{"formula": "ordered In0.5Ga0.5S0.25Se0.75", "sg": "P3m1", "case": "Pb on the Ga site (next to 1 In and 3 Se), ε_biaxial = +1%, strain plane (0001) in the ordered-cell basis, doping level 1/8", "xc": "PBE", "remark": "doubtful: it includes the strain energy of another functional's geometry", "substitution energy [eV]": 1.4}
{"formula": "CdHgSeTe", "sg": "P3m1", "xc": "LDA", "volume [Å³/atom]": 31}
{"formula": "Tl2BiSbSe4", "sg": "C2/m", "xc": "PBEsol", "energy of formation [eV/atom]": -0.4}
{"formula": "AlBSb2", "sg": "P3m1", "case": "Te substituting for Sb (next to 1 Al and 3 B), 1 in 18", "xc": "PBEsol", "lattice constant a [Å]": 4.005, "lattice constant c [Å]": 6.775, "mean distance from the doped site to its 4 nearest neighbours [Å]": 2.574, "change in volume per atom [%]": 0.901}
{"formula": "CaCu5-type YCo5", "xc": "PBE", "net moment [μB/atom]": 1.1, "measured": "saturation moment per atom 1.402 μB (CaCu5 type hexagonal, single crystal, 4 K, SQUID magnetometry)"}
{"formula": "PtCo2Si6", "sg": "Immm", "case": "(001) surface, 22.8 Å film", "xc": "PBEsol", "density of states within about 0.2 eV of the Fermi level [states/eV per atom]": 0.337}
{"formula": "Si12C10SnGe", "sg": "Amm2", "xc": "r2SCAN", "density [g/cm³]": 3.787, "mean distance to the nearest neighbour [Å]": 1.944, "lattice constant a [Å]": 10.07, "lattice constant b [Å]": 6.172, "lattice constant c [Å]": 9.154, "mean distance from Ge to its 4 nearest neighbours [Å]": 2.359}
{"formula": "ordered GeS0.5Te0.5", "sg": "Cm", "xc": "HSE06@PBE", "calculated smallest direct gap [eV]": 1.068}
{"formula": "thortveitite-type Mg2As2O7(110)", "case": "slab thickness = 5.2 Å", "xc": "PBE", "remark": "doubtful: the cells may differ in a second way, such as a distortion that only some of them made, so their differences needn't come from the stated change", "surface energy [J/m2]": 0.5}
{"formula": "W2MoGe2Si4", "sg": "Cm", "case": "Al on the Si site (next to 2 Ge, 3 Mo, 3 Si and 2 W), substitution level 1/12", "xc": "PET-OMat-S (machine-learned potential)", "substitution energy [eV]": 0.1}
{"formula": "ordered Cd0.5Mg0.5Te(11-20)", "sg": "P3m1", "case": "slab thickness = 4.6 Å", "xc": "LDA", "surface energy [J/m2]": 0.4}
{"formula": "BaScO2I(100)", "sg": "Cmcm", "case": "slab thickness = 6.0 Å", "xc": "r²SCAN+D3(BJ)-ATM", "remark": "doubtful: it includes the strain energy of another functional's geometry", "surface energy [J/m2]": 1.0}